{"compound": "BeNaSb", "space_group": "P6₃/mmc", "system": "(0001) biaxial strain, ε∥ = -1.6%", "method": "DFT-PBEsol", "a-axis length [Å]": 4.074, "cell length c [Å]": 9.240, "lab value": "unstrained BeNaSb (P63/mmc): a = 4.144, c = 9.32 Å (diffraction)"}
{"compound": "ordered SrTe₀.₅S₀.₅", "space_group": "P4/mmm", "method": "vdW-DF-C09", "calculated energy band gap [eV]": 2.03}
{"compound": "Pb₅S₃SeTe", "space_group": "R3m", "system": "(112̄0)-oriented surface, 8.6 Å thin film", "method": "PW91", "remark": "doubtful: it includes the strain energy of another functional's geometry", "surface energy σ [J m-2]": 0.32}
{"compound": "carbon (C)", "system": "isolated sheet", "method": "DFT-PBEsol", "remark": "doubtful", "WF [eV]": 4.31}